Computed values

- Cd2Al2Se3Te2 [P-3m1, #164], ε_biax = +3% in the (0001) plane, all other strains zero: HSE06+D3 theoretical smallest direct gap 1.933 eV, energy relative to the unstrained cell 14.58 meV/atom, mean in-plane stress, positive in tension 2.845 GPa
- CdZnSeTe [R3m, #160]: LDA volume 26.7 Å³/atom
- LaYTa2O8 [C2, #5], (001) plane strained biaxially by -1%: HSE06@PBE theoretical smallest direct gap 6.031 eV
- Pd2CuSn [P4/mmm, #123], pressure: 6 GPa: vdW-DF3-opt1 (remark: without LO-TO splitting) top optical phonon 223 cm-1
- MgHgSeTe [Pmm2, #25]: PET-OMat-S (machine-learned potential) volume 32.1 Å³/atom
- BaCu2Si [Pmmn]: GGA-PBEsol energy of formation -0.27 eV/atom
- MgZnS2 [Cc]: r²SCAN energy of formation -1.31 eV/atom
- CrFe2Ni5 [I4/mmm, #139], (001) plane strained biaxially by -1%: SCAN+rVV10 net moment 1.36 μB/atom
- Co4PdNi [P-6m2, #187]: r²SCAN bulk modulus 212 GPa
- rhombohedral As, uniaxially strained by -2% along [1-100]: PET-OMAD-S+D3(BJ) (machine-learned potential) (remark: doubtful: it relaxed to a cell whose proportions differ from the given one's by over 8%) volume 19.5 Å³/atom; vs experiment: unstrained As (R-3m): volume 21.30 Å³/atom (4 K, diffraction)
- MoPd4Ag [Pmmm, #47], ε_biax = +2.4% in the (010) plane, all other strains zero: EAM (force field) energy relative to the unstrained cell 16.05 meV/atom, mean in-plane stress, positive in tension 6.389 GPa
- B2 MnPd [Pm-3m, #221], (001) plane strained biaxially by -1.2%: WC (remark: not the ground state; doubtful) energy relative to the unstrained cell -1.452 meV/atom
- Mo3CAs [Cmcm, #63]: r²SCAN elastic Debye temperature 384.5 K
- PdGeS [Pca21, #29], (010) plane strained biaxially by +1.5%: PET-MAD-S 1.6 (machine-learned potential) volume 17.7 Å³/atom
- Ge3Sn4 [R3c, #161]: GGA-PBEsol density of states within about 0.4 eV of the Fermi level 0.441 states/eV per atom, energy relative to the P-3m1 structure 21.79 meV/atom
- N-Nb2O5, (001) plane strained biaxially by -2%: HSE volume 13.6 Å³/atom; vs experiment: unstrained Nb2O5 (C2/c): volume 11.91 Å³/atom (diffraction)
- W2Fe3Si [P63/mmc, #194], parallel spins: WC net moment 0.71 μB/atom
- Nb8Mn [I4/mmm]: HSE energy of formation 0.17 eV/atom
- Ti2Rh2Co2ZnAl [Fmm2]: SevenNet-l3i5 (machine-learned potential) bulk modulus 181 GPa
- SnPb2Si13 [P-42m], +2.4% biaxial strain in the (001) plane: PET-MAD-S 1.6 (machine-learned potential) energy relative to the unstrained cell 9.468 meV/atom, mean in-plane stress, positive in tension 2.685 GPa
- RhMnNi2Se8 [C2/m, #12], pressure: 1 GPa: rVV10 (remark: not the ground state) theoretical band gap 0.00 eV
- Co2AgCu2 [R-3m]: r²SCAN density of states within about 0.2 eV of the Fermi level 0.576 states/eV per atom, spin polarisation near the Fermi level -56.01 %, largest spin moment on one atom 1.927 μB
- Ba6IrO [P-31m, #162]: GGA-PBEsol energy of formation -0.66 eV/atom
- AlGa3Te6 [R-3, #148]: MACE-MPA-0 (machine-learned potential) lowest optical phonon at the zone centre (negative if imaginary) 38.16 cm⁻¹
- Ti4C2PSe [P-6m2]: MACE-MPA-0 (machine-learned potential) shear modulus (Hill average) 117.0 GPa, Young's modulus (Hill average) 286.9 GPa, elastic constant C11 313.8 GPa, elastic constant C12 88.45 GPa, elastic constant C13 116.9 GPa, elastic constant C33 300.5 GPa
- TiMo2 [Fd-3m, #227]: r²SCAN volume 16.8 Å³/atom
- GdZn2SiGe [P4/nmm, #129]: r²SCAN density of states within about 0.4 eV of the Fermi level 0.331 states/eV per atom, spin polarisation near the Fermi level -9.95 %, largest spin moment on one atom 6.814 μB
- CoNiSi [P63/mmc, #194]: WC (remark: doubtful: the average over energy may be far from the value at the Fermi level itself, and can even change the other way) density of states within about 0.2 eV of the Fermi level 0.729 states/eV per atom
- ZnSnH6 [R-3, #148]: LDA theoretical band gap 0.00 eV
- TiMoPbC [P63mc, #186]: r²SCAN density of states within about 0.2 eV of the Fermi level 0.366 states/eV per atom
- LiNCO [R3m, #160]: LDA theoretical band gap 4.57 eV
- Sr2AuPd3Ga4 [P-4m2, #115]: LDA (remark: doubtful: it includes the strain energy of another functional's geometry) energy of formation -0.69 eV/atom